Simulation summary

ordered CuAl0.75Ga0.25Te2 [C2, #5]
functional: SevenNet-0 (machine-learned potential)
volume: 28.0 Å³/atom

Ga6PSb2As3 [P1, #1]
functional: PBE0-1/3
volume: 24.0 Å³/atom

NaTmS2 [R-3m, #166]
functional: PBEsol
volume: 21.6 Å³/atom
observed: volume = 21.88 Å³/atom (293 K, diffraction)

Hf3SnSe8 [P2/m, #10]
functional: HSE06+D3
volume: 26.1 Å³/atom

Cu3Ag3Sn2 [Pmm2, #25]
functional: r2SCAN
volume: 16.6 Å³/atom

ordered Hf0.5ZrTi0.5S3O [C2, #5]
functional: PBEsol
volume: 21.3 Å³/atom

BaCuBSe3 [C2/m, #12]
functional: vdW-DF
volume: 27.5 Å³/atom

TaRhAl2 [P4/mmm, #123]
functional: PBEsol
volume: 14.7 Å³/atom

BeCu2I4 [I-42m, #121]
functional: HSE06
volume: 30.5 Å³/atom

La2Fe2O3S2 [I4/mmm]
functional: PBEsol
volume: 15.2 Å³/atom

MgCuP [F-43m, #216]
functional: HSE06
volume: 16.5 Å³/atom

TaV3Pt12 [Fmm2, #42]
functional: PBEsol
volume: 14.7 Å³/atom